According to r2SCAN, monoclinic Gd$_{2}$B$_{5}$ [#14] has a volume of 12.8 Å³ per atom. Experimentally, Gd2B5 (P21/c) has a volume of 12.79 Å³/atom (diffraction).
According to r2SCAN+rVV10, Zn2InGa2As3Te2 [C2] has a donor level depth E$_{C}$ − E$_{D}$ (hydrogenic model) of 5.2 meV, an effective Bohr radius of a hydrogenic donor of 106.0 Å and a static permittivity ε$_{s}$ in the screened Coulomb potential of a point charge of 13.1.
According to the study of doping limits (r2SCAN+rVV10, against HSE06's band edges), monoclinic BiIn$_{3}$S$_{6}$ [#11] has an n-type pinning energy below the CBM of 0.47 eV, a Fermi-level limit for hole doping, measured upward from the top of the valence band of 0.87 eV and a larger of the n-type and p-type doping limits of 0.87 eV.
According to r2SCAN+rVV10, monoclinic FeSb$_{8}$(BF$_{4}$)$_{7}$F$_{36}$ [#6] (remark: the magnetic order is undecided) has a net magnetic moment μ of 0.06 μB per atom.
According to r2SCAN, tetragonal PdTi$_{39}$N$_{40}$ [#79] has an E$_{f}$ of -1.87 eV atom⁻¹.
At the r2SCAN level, the (11-20) surface of NiCuGa3 [P3m1] (no spin) shows an electron work function of 4.68 eV.
At the r2SCAN level, orthorhombic NiP [#36] (slab: large) (remark: −0.76 eV on another face) shows an energy of sulfur adsorption with the regularized-restored SCAN (r²SCAN) functional of -0.52 eV.
According to an optimally tuned hybrid with spin-orbit coupling, orthorhombic Cs$_{3}$NbTe$_{4}$ [#62] has a theoretical bandgap of 2.72 eV.